Within PBE+D3(BJ), the (110) facet of delta-BrH4N (14.0-Å-thick slab) is found to have an electron affinity of 1.8 eV.
The (110) surface of MnFe2Si (Fm-3m) (7.8 Å film) was studied in GGA-PBEsol (remark: doubtful), where its γ_surf equals 2.7 J/m^2.
Ga2Al3Sb5 (Cm) was studied in PET-MAD-S 1.6 (machine-learned potential), where its E_f equals -0.3 eV/atom.
A neutral Al vacancy in AlIn2N5Sc2 (R3m) (supercell size: 40 atoms) was studied in GGA-PBEsol, where its average outward displacement of the defect's nearest neighbors equals 0.146 Å and its maximum atomic displacement in the host lattice equals 0.178 Å.
Experimentally, bulk Si (diamond cubic, Fd-3m) has a band gap of 1.17 eV (0 K, literature experimental gap versus temperature). The (001) surface of diamond cubic Si (Fd-3m) (6.8 Å film, hydrogen-capped) was studied in r²SCAN, where its theoretical band-gap energy equals 1.9 eV.
The (010) facet of AsIn3PSb (Cm) (6.5-Å-thick slab) was studied in SCAN, where its IP equals 5.1 eV.
Within PBE+D3(BJ), the (11-20) facet of AlGaNP (R3m) (5.3-Å-thick slab) (remark: doubtful: it includes the strain energy of another functional's geometry) is found to have a γ_surf of 1.1 J/m^2.
A neutral Ni vacancy in MgAgAs-type LuNiSb (24-atom cell, chemical potentials of the pure elements) was studied in PET-OMat-S (machine-learned potential), where its energy of formation equals 0.8 eV.
Al2GaS2Te2 (Pm) was studied in r²SCAN, where its theoretical band-gap energy equals 0.6 eV.
A neutral S-on-W antisite (site 3 of 3) in S4Se4TaW3 (P3m1) (supercell size: 36 atoms) was studied in PBE+D3(BJ), where its N(E) within ~0.4 eV of EF equals 0.280 states/eV per atom.
A neutral B vacancy in calcite-type gallium borate (supercell size: 40 atoms) was studied in HSE, where its theoretical largest energy gap near the Fermi level equals 2.916 eV, its theoretical gap between the highest occupied and lowest unoccupied levels equals 0.859 eV, its total spin moment ms of the cell equals 3 μB and its highest spin moment of any atom equals 0.841 μB.
N5NbTi2Zr2 (C2/m) was studied in GGA-PBEsol, where its shortest interatomic distance equals 2.108 Å.
Within GGA-PBE, a free-standing 2D crystal of MoS2 (molybdenum disulfide) is found to have a cell length a of 3.183 Å, an average nearest-neighbor distance of 2.412 Å, a thickness d from the bottommost to the topmost atom of 3.125 Å and an average distance between S and its 3 nearest neighbours of 2.412 Å.
The (110) facet of rocksalt magnesium sulfide (9.2-Å-thick slab) was studied in GGA-PBEsol, where its γ_surf equals 1.1 J/m^2.
ordered Ta0.5Nb1.5O5 (Cm) was studied in PBE0@PBE, where its theoretical band-gap energy equals 4.2 eV.
Experimentally, Pt (Fm-3m) has a mean surface energy of 2.28 J/m² (solid at melting point). Within EAM (force field), the (111) facet of fcc platinum (6.9-Å-thick slab) is found to have a γ_surf of 1.5 J/m^2.